DFT results

SevenNet-0 (machine-learned potential) run on TiRuCoGa in F-43m finished: lowest zone-center optical phonon frequency (negative if imaginary) = 113.3 1/cm
r2SCAN+D3(BJ) run on Mo3SSe4Te in Cm, -1.2% biaxial strain in the (100) plane finished: V/N = 20.7 Å³ per atom
TASK run on RaS2 in C2/c finished: calculated VBM–CBM gap = 2.56 eV
r2SCAN run on Hf6NiGe2 in P-62m, +1% uniaxial strain along [0001] finished: mean ε_trans = -0.363 %
r2SCAN run on LiLa2AuO2Te2 in P-4m2, +0.75% biaxial strain in the (001) plane finished: V/N = 21.9 Å³ per atom
HSE06 run on GaAl3As3Sb in Cm finished: lowest zone-center optical phonon frequency (negative if imaginary) = 61.56 1/cm
HSE06 run on Bi2O2Se in I4/mmm, -1.5% (110) biaxial strain finished: calculated VBM–CBM gap = 1.16 eV
HSE06 run on Cu4Ta3NbO12 in C2 finished: theoretical density = 6.363 g cm⁻³, average distance from each atom to its closest neighbor = 1.846 Å, lattice parameter a = 9.567 Å, lattice parameter b = 8.559 Å, lattice parameter c = 6.901 Å, lattice parameter β (conventional cell) = 87.79 degrees
SevenNet-0 (machine-learned potential) run on LaTaO4 in Cmc2_1 finished: V/N = 14.1 Å³ per atom; vs expt.: volume = 13.63 Å³/atom (diffraction)
PBEsol run on SrMnGe in P4/nmm, -2% [001] uniaxial strain finished: calculated VBM–CBM gap = 0.00 eV
PBEsol run on YAlO3 in Pnma, -2.4% (001) biaxial strain finished: calculated VBM–CBM gap = 5.40 eV
LDA run on Ba2Sc2O5 in C2/m finished: calculated VBM–CBM gap = 3.59 eV
r2SCAN run on TaNbZnNi in P4mm finished: room-temperature resistivity = 34.5 μΩ·cm
r2SCAN run on V3GaO6 in R3, on the lattice of ScV3O6 (remark: without LO-TO splitting) finished: highest phonon wavenumber at q = 0 (without LO–TO splitting) = 599 1/cm
PET-OMAD-S (machine-learned potential) run on Ag2CdSnSe2Te2 in Fmm2 finished: bulk modulus = 46 GPa
evGW0@PBEsol run on In2GaAlP4 in Cm finished: calculated VBM–CBM gap = 1.90 eV; vs expt.: Al0.25Ga0.25In0.5P (alloy, F-43m): band gap = 2.25 eV (disordered alloy, at direct-indirect crossover composition)